First-principles data

| Compound | Space group | Case | Functional | Remark | Result | expt. |
|---|---|---|---|---|---|---|
| hexagonal ordered RbGaSi0.5Ge0.5 | P-6m2, no. 187 | biaxially strained by +3% in the (0001) plane | LDA | - | calculated band gap 0.00 eV | - |
| tetragonal Pd3Au | I4/mmm, no. 139 | - | PBEsol | without LO-TO splitting | highest zone-center phonon 211 cm⁻¹ | - |
| orthorhombic Hf3TaC4 | Pmmm, no. 47 | - | rSCAN | - | density of states within about 0.2 eV of the Fermi level 0.185 states/eV per atom | - |
| tetragonal ordered Ru2NiAl0.5Ga2.5 | I4mm, no. 107 | - | PET-OMat-S (machine-learned potential) | - | volume 13.4 Å³ per atom | - |
| trigonal ZnTe | P3m1, no. 156 | - | PBEsol | without LO-TO splitting | highest zone-center phonon 203 cm⁻¹ | ZnTe (zinc blende, F-43m): highest zone-centre phonon = 177 cm⁻¹ (single crystal, 300 K, off-resonance Raman) |
| hexagonal NaCuSe | P-6m2, no. 187 | - | HSE06 | - | density 4.399 g/cm³; mean distance to the nearest neighbour 2.647 Å; lattice constant a 4.113 Å; lattice constant c 4.264 Å; mean distance from the Na site to its 12 nearest neighbours 3.191 Å | - |
| wurtzite BN | - | +1% biaxial strain in (11-20), no Poisson relaxation | non-SCC DFTB (tight binding) | - | energy relative to the unstrained cell 2.798 meV/atom; mean in-plane stress, positive in tension 6.839 GPa | - |
| orthorhombic NbSi2C3 | Imm2, no. 44 | - | r2SCAN | - | lowest optical phonon at the zone centre (negative if imaginary) 169.9 cm⁻¹ | - |
| tetragonal PtPd2In | P4/mmm, no. 123 | - | PET-MAD-S 1.6 (machine-learned potential) | - | lowest optical phonon at the zone centre (negative if imaginary) 98.43 cm⁻¹ | - |
| tetragonal Ti3FeRh2 | P4/mmm, no. 123 | - | PBEsol | - | formation energy -0.66 eV per atom | - |
| cubic Ba2LuAsO6 | Fm-3m, no. 225 | - | PET-OMat-S (machine-learned potential) | - | longitudinal speed of sound in a polycrystal 5.919 km/s; transverse speed of sound in a polycrystal 3.482 km/s; elastic Debye temperature 478.8 K | - |
| Ga4PAsSb2 | R3m | at 6 GPa | r2SCAN | - | change in volume -7.676 % | - |
| orthorhombic PdNiB2 | Pmn2_1, no. 31 | - | PBEsol | - | volume 9.1 Å³ per atom | - |
| rhombohedral Cd2InSbO6 | R3, no. 146 | - | LDA | - | formation energy -1.68 eV per atom | - |
| orthorhombic Ca2PF | Pmmn, no. 59 | biaxially strained by +2% in the (001) plane | PBEsol | - | volume 21.2 Å³ per atom | - |
| MgAgCu2 | I-4m2 | - | rSCAN | - | volume 14.5 Å³ per atom | - |
| tetragonal Ti2TaBi | P4/mmm, no. 123 | - | PET-OMat-S (machine-learned potential) | - | lowest optical phonon at the zone centre (negative if imaginary) 95.31 cm⁻¹ | - |
| rhombohedral CoIrF6 | R-3, no. 148 | at 3 GPa | HSE06 | - | largest spin moment on one atom 2.740 μB | - |
| Cs2BaCl2Br2 | I4/mmm | - | PBEsol | without LO-TO splitting | highest zone-center phonon 231 cm⁻¹ | - |
| tetragonal Hf2ZnNi3Al2 | P-4m2, no. 115 | - | r2SCAN | - | calculated band gap 0.00 eV | - |
| rhombohedral Mg3InGaO6 | R3m, no. 160 | - | DD-r2SCANH | - | calculated smallest direct gap 5.398 eV | - |
| monoclinic Pt3TeS2Se3 | Cm, no. 8 | - | r2SCAN+D3(BJ) | - | volume 21.0 Å³ per atom | - |
| orthorhombic GeTe | - | - | HSE06 | - | calculated band gap 0.00 eV | GeTe (distorted rock salt, R3m): band gap = 0.6 eV |
| WAgGa2 | P4/mmm | - | PBEsol | - | resistivity times mean free path, ρλ (along c) 12.17 10⁻¹⁶ Ω m² | - |